DFT results

Crystal, Space group, Case, experiment, Method, Remark, Result
beta-AlCo, -, -, -, PBEsol, -, "density of states within about 0.2 eV of the Fermi level 0.416 states/eV per atom; mean Fermi velocity 3.191 10⁵ m/s; Drude plasma energy (mean over directions) 4.020 eV; resistivity times mean free path, ρλ (mean over directions) 17.16 10⁻¹⁶ Ω m²"
tetragonal W7Ta, "P-4m2, tetragonal", -, -, EAM (force field), -, shear modulus (Hill average) 125.2 GPa; Young's modulus (Hill average) 323.5 GPa; elastic constant C11 484.8 GPa; elastic constant C12 138.7 GPa; elastic constant C13 143.1 GPa; elastic constant C33 510.4 GPa
trigonal Ge11C, "P3m1, trigonal", -, -, SevenNet-0 (machine-learned potential), -, shear modulus (Hill average) 18.98 GPa; Young's modulus (Hill average) 51.13 GPa; elastic constant C11 71.01 GPa; elastic constant C12 42.34 GPa; elastic constant C13 43.65 GPa; elastic constant C33 110.2 GPa
monoclinic TiSiO4, "C2, monoclinic", -, -, PBEsol, -, hole mass (harmonic mean over directions) 1.565 m_e
hexagonal HfCrN2, "P-6m2, hexagonal", -, -, PBE, -, volume 10.3 Å³ per atom
orthorhombic Ta3Mo5, "Pmmm, orthorhombic", -, -, PBEsol, -, density of states within about 0.2 eV of the Fermi level 0.537 states/eV per atom
trigonal Pr2CN2O2, "P-3m1, trigonal", uniaxially strained by +0.75% along [11-20], -, PBEsol, -, net magnetic moment 0.57 μB per atom
trigonal Nb2S3Se, "P3m1, trigonal", -, -, PBE, -, density of states within about 0.2 eV of the Fermi level 0.869 states/eV per atom
B2 PtAl, Pm-3m, -, -, PET-OMAD-S (machine-learned potential), without LO-TO splitting, highest zone-center phonon frequency 225 cm⁻¹
cubic TlCl, "Fm-3m, cubic", shear strain of +1.5% between the [110] and [001] directions, "unstrained TlCl (Pm-3m): band gap = 3.2 eV (single crystal, luminescence excitation spectra)", HSE06@PBE, -, theoretical band gap 3.21 eV
rhombohedral ZnSiO3, "R32, rhombohedral", -, -, rSCAN, -, theoretical smallest direct gap 4.057 eV
rhombohedral NiCu3, "R-3m, rhombohedral", -, -, PBEsol, -, "density of states within about 0.2 eV of the Fermi level 0.515 states/eV per atom; Drude plasma energy (mean over directions) 6.414 eV; Drude plasma energy (in the basal plane) 6.633 eV; Drude plasma energy (along c) 5.950 eV; resistivity times mean free path, ρλ (mean over directions) 7.266 10⁻¹⁶ Ω m²; resistivity times mean free path, ρλ (in the basal plane) 6.340 10⁻¹⁶ Ω m²"